{"compound": "Cu(HSO4)2", "space_group": "P21/c, No. 14", "method": "r2SCAN+U", "V/N [Å3/atom]": 11.4}
{"compound": "NiH6I2", "space_group": "C2/m", "method": "r2SCAN+rVV10", "V/N [Å3/atom]": 18.2}
{"compound": "Zr2PtGe2", "space_group": "P4/mbm, No. 127", "method": "DFT-r2SCAN", "V/N [Å3/atom]": 17.8}
{"compound": "LaAu2Al3", "space_group": "C2/m, No. 12", "method": "DFT-r2SCAN", "V/N [Å3/atom]": 20.0}
{"compound": "K2TeBr2Cl4", "space_group": "I4/m, No. 87", "method": "r2SCAN+rVV10", "V/N [Å3/atom]": 29.6}
{"compound": "Ca3YSe4", "space_group": "Cmmm, No. 65", "method": "r2SCAN+rVV10", "V/N [Å3/atom]": 25.0}
{"compound": "La2CoRuO8", "space_group": "P-1, No. 2", "method": "r2SCAN+U", "V/N [Å3/atom]": 12.8}
{"compound": "Ba3MnSn2O9", "space_group": "P-3m1", "method": "r2SCAN+U", "V/N [Å3/atom]": 13.3}
{"compound": "La2RhAgC", "space_group": "P4/mmm", "method": "DFT-r2SCAN", "V/N [Å3/atom]": 22.4}
{"compound": "Pd6Pt5In", "space_group": "Cmmm", "method": "DFT-r2SCAN", "V/N [Å3/atom]": 15.4}
{"compound": "Na3Tl3ZnBr8", "space_group": "R-3m, No. 166", "method": "r2SCAN+rVV10", "V/N [Å3/atom]": 31.2}
{"compound": "C6H7IO3", "space_group": "P21", "method": "r2SCAN+rVV10", "V/N [Å3/atom]": 10.5, "lab value": "volume = 11.40 Å³/atom (298 K, diffraction)"}
{"compound": "Ba2Sr3Ga4", "space_group": "P21/c, No. 14", "method": "DFT-r2SCAN", "V/N [Å3/atom]": 36.3}
{"compound": "BaNiIrGe2", "space_group": "I-4m2, No. 119", "method": "DFT-r2SCAN", "V/N [Å3/atom]": 21.0}
{"compound": "K3Pr3ZrS8", "space_group": "R-3m, No. 166", "method": "r2SCAN+rVV10", "V/N [Å3/atom]": 28.6}
{"compound": "RbNa2Bi", "space_group": "Pmmn, No. 59", "method": "r2SCAN+rVV10", "V/N [Å3/atom]": 37.2}
{"compound": "RbTl3Pu2Se6", "space_group": "C2/m, No. 12", "method": "r2SCAN+rVV10", "V/N [Å3/atom]": 30.5}
{"compound": "TaNb2Te4S2", "space_group": "P3m1, No. 156", "method": "r2SCAN+rVV10", "V/N [Å3/atom]": 25.3}
{"compound": "Hg3PaS2Cl6", "space_group": "C2/m, No. 12", "method": "r2SCAN+rVV10", "V/N [Å3/atom]": 27.5}
{"compound": "Y2Sc2BCl5", "space_group": "C2/m, No. 12", "method": "DFT-r2SCAN", "V/N [Å3/atom]": 23.2}
{"compound": "CuV2S4", "space_group": "F-43m, No. 216", "method": "DFT-r2SCAN", "V/N [Å3/atom]": 17.0}
{"compound": "Sr5Ag2Bi5", "space_group": "C2/m, No. 12", "method": "r2SCAN+rVV10", "V/N [Å3/atom]": 32.8}
{"compound": "ordered TlCd0.5Zn0.5F3", "space_group": "P4/mmm, No. 123", "method": "DFT-r2SCAN", "V/N [Å3/atom]": 15.6}
{"compound": "CdPuCl6", "space_group": "C2/m", "method": "r2SCAN+rVV10", "V/N [Å3/atom]": 27.4}
{"compound": "Zr6RuO", "space_group": "P-1, No. 2", "method": "DFT-r2SCAN", "V/N [Å3/atom]": 19.2}
{"compound": "Rb2NbNiS4", "space_group": "Fddd, No. 70", "method": "r2SCAN+rVV10", "V/N [Å3/atom]": 27.2}
{"compound": "KTlTeF6", "space_group": "P-31c", "method": "DFT-r2SCAN", "V/N [Å3/atom]": 20.6}
{"compound": "FeAl2", "space_group": "Fd-3m", "method": "DFT-r2SCAN", "V/N [Å3/atom]": 13.6}
{"compound": "Li8CeSe6", "space_group": "R-3, No. 148", "method": "DFT-r2SCAN", "V/N [Å3/atom]": 20.1}
{"compound": "C13H11FO4", "space_group": "P-1, No. 2", "method": "r2SCAN+rVV10", "V/N [Å3/atom]": 9.3}
{"compound": "NbNi4In", "space_group": "Cmcm", "method": "DFT-r2SCAN", "V/N [Å3/atom]": 13.6}
{"compound": "Ti6ZnSb2", "space_group": "P-62m, No. 189", "method": "DFT-r2SCAN", "V/N [Å3/atom]": 17.9}